DFT results

formula & symmetry & case & theory & result & experiment \\
\hline
AlAs (aluminum arsenide) & - & (110) slab, 18.1-Å-thick slab & HSEsol & calculated band gap 1.59 eV & bulk AlAs (zincblende, F-43m): band gap = 2.15 eV (298 K) \\
Cd$_3$HgZnTe$_5$ & Cm & (010) slab, 4.5-Å-thick slab & PBE+D3(BJ) & VBM depth below vacuum 5.20 eV & - \\
AlO$_{6}$Pr$_{2}$Ti & R$\bar{3}$, no. 148 & - & DFT (PBE) & longitudinal sound velocity v$_l$ (polycrystalline) 6.113 km/s; polycrystalline transverse sound velocity 3.231 km/s; elastic Debye temperature θ$_D$ 476.1 K & - \\
CuP$_2$ (copper diphosphide) & P2$_1$/c & (110) slab, 7.1-Å-thick slab & DFT (PBEsol) & calculated band gap 0.00 eV & bulk CuP2 (P21/c): band gap = 1.55 eV (optical absorption edge at room temperature) \\
LiInTe2 & P3m1 & - & hybrid DFT (HSE06) & calculated band gap 0.70 eV & LiInTe2 (chalcopyrite, I-42d): band gap = 1.46 eV \\
antiperovskite Na$_3$OCl & - & neutral point defect $\mathrm{O_{i}}$, cell size N$_{atoms}$ = 40 & HSEsol & calculated largest eigenvalue gap in the neighborhood of the Fermi level 2.037 eV; calculated HOMO-LUMO energy gap ΔE$_{HL}$ 0.598 eV; total spin moment m$_s$ of the cell 2 μB; largest atomic spin magnetic moment 0.944 μB & - \\
VAg$_3$ & Pm$\bar{3}$m & (111) slab, 4.8-Å-thick slab & DFT (PBE) & net magnetic moment μ 0.88 μ_B/atom & - \\
In$_2$Bi & P6$_3$/mmc & (11$\bar{2}$0) slab, 11.0-Å-thick slab & DFT (LDA) & vacuum work function 4.29 eV & - \\
Ti2Ni2GeSi & P21/m & (010) surface, 5.5 Å film & DFT (LDA) & vacuum work function 4.60 eV & - \\
In$_3$Al$_2$P$_3$As$_2$ & R3m & - & WC & electron effective mass m* 0.06 mₑ & - \\
NiCuSb$_2$ & P$\bar{3}$m1 & (11$\bar{2}$0) slab, 6.1-Å-thick slab & PET-OMat-S (machine-learned potential) & surface formation energy 0.85 J/m^2 & - \\
2H-MoTe2 & P63/mmc & sheet, 3 layers & rev-vdW-DF2 & EA 4.16 eV & MoTe2 (P63/mmc): electron affinity = 4.14 eV (film, 5.6 nm, UPS valence edge combined with the Tauc gap) \\